We ran LDA on TiSiC2 in P3m1 (at 3 GPa) (remark: doubtful) and found that its hole mass (harmonic mean over directions) is 0.706 m_e.
When rock-salt SrSe in Fm-3m is calculated with GGA-PBEsol, the hole mass (harmonic mean over directions) is 0.398 m_e.
When a nanosheet of Al6Se5S is calculated with GGA-PBEsol (remark: doubtful), the hole mass (harmonic mean over directions) is 3.012 m_e.
When AlGaSc2O6 in P-6m2 (-3.6% (0001) biaxial strain, out-of-plane dimension fixed) is calculated with PW91, the hole mass (harmonic mean over directions) is 1.265 m_e, the energy relative to the unstrained cell is 44.57 meV/atom and the mean in-plane stress, positive in tension is -19.24 GPa.
When In3PAs2 in I-4m2 is calculated with mBJ, the hole mass (harmonic mean over directions) is 0.127 m_e.
We ran r²SCAN on ZnK6S4 in P6_3mc (remark: doubtful) and found that its hole mass (harmonic mean over directions) is 1.566 m_e.
We ran GFN1-xTB (tight binding) on PbGeSi4N8 in Pm and found that its hole mass (harmonic mean over directions) is 1.595 m_e.
When Ga3Sc4BN8 in Pm (at 3 GPa) is calculated with GGA-PBE (remark: doubtful), the hole mass (harmonic mean over directions) is 1.330 m_e.
We ran LDA on ordered In0.5Ga1.5O3 in R3 (remark: doubtful) and found that its hole mass (harmonic mean over directions) is 1.481 m_e.
When BST50 (BaSrTi2O6) in P4/mmm ((110) in-plane biaxial strain of -1%) is calculated with GGA-PBEsol, the hole mass (harmonic mean over directions) is 1.189 m_e, the energy relative to the unstrained cell is 3.233 meV/atom and the mean in-plane stress, positive in tension is -3.975 GPa.
When LiAlO2 in P41212 (-0.8% biaxial strain in the (001) plane) is calculated with r²SCAN, the hole mass (harmonic mean over directions) is 2.530 m_e.
We ran rev-vdW-DF2 on Hf3SSe5 in R3 ((0001) in-plane biaxial strain of -0.5%) and found that its hole mass (harmonic mean over directions) is 0.256 m_e, its energy relative to the unstrained cell is 0.601 meV/atom and its mean in-plane stress, positive in tension is -0.722 GPa.
We ran GGA-PBE on SnHfS3O in Cm (uniaxial strain ε = +3.6% along [010]) and found that its hole mass (harmonic mean over directions) is 1.248 m_e, its energy relative to the unstrained cell is 9.476 meV/atom and its uniaxial stress, positive in tension is 3.884 GPa.
When TaNbN2 in C2 (-1.2% uniaxial strain along [100]) is calculated with LDA, the hole mass (harmonic mean over directions) is 0.788 m_e.
When epsilon-lutetium sulfide (+2% [11-20] uniaxial strain, lateral dimensions fixed) is calculated with GGA-PBEsol, the hole mass (harmonic mean over directions) is 0.483 m_e, the energy relative to the unstrained cell is 3.147 meV/atom and the uniaxial stress, positive in tension is 2.353 GPa.
When CdTe (F-43m) is measured, the hole mass is 0.72 mₑ (of the heavy hole). When sphalerite-type cadmium telluride is calculated with GGA-PBEsol, the hole mass (harmonic mean over directions) is 0.135 m_e.
When SiGe in Cm (+0.8% uniaxial strain along [010]) is calculated with LDA, the hole mass (harmonic mean over directions) is 0.119 m_e.
We ran GGA-PBEsol on ordered Ge0.75Si0.25O2 in R-3 (+2.4% (0001) biaxial strain, out-of-plane dimension fixed) and found that its hole mass (harmonic mean over directions) is 0.532 m_e, its energy relative to the unstrained cell is 19.11 meV/atom and its mean in-plane stress, positive in tension is 14.62 GPa.
When LaBiAl2O6 in P-3m1 is calculated with GGA-PBEsol, the hole mass (harmonic mean over directions) is 1.820 m_e.
We ran GGA-PBE on CsKTeCl6 in F-43m (+4.5% biaxial strain in the (111) plane, other dimensions held) and found that its hole mass (harmonic mean over directions) is 2.854 m_e, its energy relative to the unstrained cell is 3.167 meV/atom and its mean in-plane stress, positive in tension is 0.630 GPa.
When cubic perovskite strontium zirconate (at 2.5 GPa) is calculated with GGA-PBEsol (remark: doubtful), the hole mass (harmonic mean over directions) is 1.201 m_e.
When PtK2C2 in P-3m1 ((0001) in-plane biaxial strain of +1%) is calculated with GGA-PBEsol (remark: doubtful: the differences between the cells may be largely numerical noise or rounding), the hole mass (harmonic mean over directions) is 0.456 m_e.
We ran r²SCAN on ordered Zr0.75Hf0.25O2 in P-43m (remark: doubtful) and found that its hole mass (harmonic mean over directions) is 2.617 m_e.
When a nanosheet of SrBrI is calculated with GGA-PBEsol, the hole mass (harmonic mean over directions) is 0.866 m_e and the mean in-plane Young's modulus of the sheet is 14.92 N/m.
When scandium aluminate (ScAlO3) in Cm is calculated with GGA-PBEsol, the hole mass (harmonic mean over directions) is 3.253 m_e.
We ran GGA-PBEsol on AuInS3 in Cc ((001) in-plane biaxial strain of -1.5%) (remark: doubtful) and found that its hole mass (harmonic mean over directions) is 1.442 m_e.
We ran GGA-PBE on TiZrZn2O6 in R-3 (R-3 ordering, 100% unlike pairs) and found that its hole mass (harmonic mean over directions) is 2.061 m_e and its energy relative to the R3 order is 5.963 meV/atom.
When TaLaBa2O6 in R-3 (uniaxial strain ε = -2.25% along [0001]) is calculated with GGA-PBE (remark: doubtful), the hole mass (harmonic mean over directions) is 2.574 m_e.
We ran GGA-PBE on germanium nitride (Ge3N4) in Fd-3m (constrained to the Si3N4 lattice) and found that its hole mass (harmonic mean over directions) is 0.882 m_e.
We ran GLLB-SC on Zr3Si3N8 in C2 (remark: doubtful) and found that its hole mass (harmonic mean over directions) is 1.764 m_e.
We ran LAK on Mg2Sb2O7 in C2/m and found that its hole mass (harmonic mean over directions) is 4.162 m_e.
We ran GGA-PBE on Ti2CaBaO6 in P4/mmm (+4.5% (110) biaxial strain, out-of-plane dimension fixed) (remark: doubtful) and found that its hole mass (harmonic mean over directions) is 1.289 m_e.